Computed values

crystal, symmetry, case, lab value, method, remark, result
omega-zirconium, P6/mmm, -, Zr (Im-3m): volume 23.72 Å³/atom (diffraction), PET-OMAD-S (machine-learned potential), -, atomic volume 22.3 Å³/atom
magnesium sulfide, -, "(001) thin film, approximately 10 Å thick, with Mn on the outermost Mg sites", -, DFT-PBEsol, -, electron work function 4.18 eV
Ga2In2P3As, Amm2, -, -, DFT-r2SCAN, -, atomic volume 23.5 Å³/atom
Cu4OSe(110), P-43m, 6.6 Å thick film, -, r2SCAN+rVV10, -, conduction band minimum below the vacuum level 4.57 eV
MoTiTe3Se, -, isolated sheet, -, DFT-PBE, -, average nearest-neighbor distance 2.658 angstrom; thickness d from the bottommost to the topmost atom 3.830 angstrom; lattice constant a 6.617 angstrom; b 12.69 angstrom; average distance d_avg from Se to the 3 nearest atoms 2.532 angstrom; average distance d_avg from Te to the 3 nearest atoms 2.795 angstrom
Mo3Se2S4, -, isolated sheet, -, DFT-PBE, doubtful: the cell and its end members may not have kept one structure, mixing energy relative to isostructural MoSe2 and MoS2 sheets -2.367 meV/atom
Cu2OSe, C2, "Se-site S (S_{Se}), 1 in every 8 substituted", -, DFT (LDA), -, lattice constant a 4.429 angstrom; b 4.419 angstrom; unit cell dimension c 5.732 angstrom; mean dopant–neighbour distance over the 4 closest atoms 2.222 angstrom; relative change in volume per atom -0.969 %
vanadium(110), Im-3m, 12.7 Å thick film, -, WC, -, DOS near EF (about ±0.2 eV) 1.700 states/eV per atom
ZrTi4N5, Immm, "(001) surface, 22.7 Å film", -, optB88-vdW, doubtful: it includes the strain energy of another functional's geometry, surface energy γ 2.96 J/m2
ZrSeTe, P3m1, -, -, PBE+D3(BJ), -, lattice constant a 3.791 angstrom; unit cell dimension c 6.326 angstrom
ZrSiC2, P3m1, -, -, DFT-PBE, -, calculated widest DOS gap near the Fermi level EF 1.115 eV; calculated energy gap between occupied and unoccupied states 1.115 eV
BeHg3Zn2S6, Cm, -, -, SevenNet-0+D3(BJ) (machine-learned potential), -, E_form -0.49 eV atom⁻¹
AuAgAl, R3m, "(11-20) surface, 4.4 Å film", -, DFT-PBEsol, -, calculated energy gap 0.00 eV
delafossite copper scandium oxide, R-3m, -, volume 12.75 Å³/atom (diffraction), rigid-ion Morse (force field), -, atomic volume 12.7 Å³/atom
molybdenite (molybdenum disulfide), P63/mmc, "neutral S vacancy (V_{S}), biaxial ε∥ = +2% on (0001), 24 atoms/cell", -, PBE+D3(BJ), -, average outward displacement of the defect's nearest neighbors -0.021 angstrom; maximum change in position of a host atom 0.045 angstrom
Ga2PSb, P3m1, -, -, DFT-PBE, -, lattice constant a 4.131 angstrom; unit cell dimension c 6.836 angstrom; density ρ 4.802 g/cm3; average nearest-neighbor distance 2.470 angstrom; minimum interatomic distance 2.394 angstrom
ThSi, Pnma, "La substituting for Th, 1 in 16", -, r2SCAN+SOC, -, DOS near EF (about ±0.4 eV) 0.658 states/eV per atom
rutile germanium dioxide, P42/mnm, -, "optical gap 5.35 eV (rutile, direct-allowed transition)", DFT-PBE, -, calculated widest DOS gap near the Fermi level EF 1.710 eV; calculated energy gap between occupied and unoccupied states 1.710 eV
Hf3Mo2WN6, P-62m, -, -, vdW-DF-C09, doubtful: it includes the strain energy of another functional's geometry, E_form -1.28 eV atom⁻¹
MnNb, -, "(010) thin film, slab thickness ca. 11 Å, Miller indices {110} referred to the underlying cubic lattice", -, RPBE, doubtful, electron work function 4.24 eV
Ga5InTe6, Cm, -, -, MACE-MPA-0 (machine-learned potential), doubtful: it includes the strain energy of another functional's geometry, E_form -0.37 eV atom⁻¹
CuLiS(101), P42/mmc, 12.7 Å thick film, -, PBEsol+U, doubtful: it includes the strain energy of another functional's geometry, surface energy γ 0.36 J/m2
Ru3NbO8, Cmmm, "neutral Ru vacancy (V_{Ru}) (site 1 of 2), 24-site supercell", -, DFT-PBE, -, DOS near EF (about ±0.4 eV) 0.565 states/eV per atom
cubic dititanium carbide(001), -, 4.3 Å thick film, -, PET-OMat-S (machine-learned potential), -, surface energy γ 1.77 J/m2
Co, Fm-3m, "Ni substituting for Co, 12.5% Ni", -, DFT-PBE, -, lattice constant a 3.514 angstrom; mean dopant–neighbour distance over the 12 closest atoms 2.485 angstrom; relative change in volume per atom -0.033 %
fluorite-type lutetium dihydride, Fm-3m, "Lu-site Ti (Ti_{Lu}), 1 in every 8 substituted", -, r2SCAN+SOC, -, DOS near EF (about ±0.4 eV) 0.200 states/eV per atom
Mo4SeTe7, Pm, "Mo-site Al (Al_{Mo}) (site 2 of 4), 12.5% Al substitution", -, rev-vdW-DF2, -, lattice constant a 6.071 angstrom; b 3.489 angstrom; unit cell dimension c 14.11 angstrom; mean dopant–neighbour distance over the 6 closest atoms 2.864 angstrom; relative change in volume per atom 0.492 %
CdMg3, P63/mmc, -, -, DFT-PBE, -, DOS near EF (about ±0.2 eV) 0.316 states/eV per atom
MoW2N3, Amm2, "neutral Mo-on-W antisite (Mo_{W}) (site 2 of 2), relative to the pure elements, supercell of 30 atoms", -, LAK, doubtful: it includes the strain energy of another functional's geometry, formation energy E_f -0.58 eV
AlGa2In2As5, Cm, -, -, DFT (LDA), -, minimum interatomic distance 2.428 angstrom
C40 tantalum digermanide(0001), -, 9.1 Å thick film, -, DFT-PBE, -, DOS near EF (about ±0.2 eV) 0.642 states/eV per atom
ε-SnCu3(100), Pmmn, 4.3 Å thick film, -, DFT-r2SCAN, -, electron work function 4.59 eV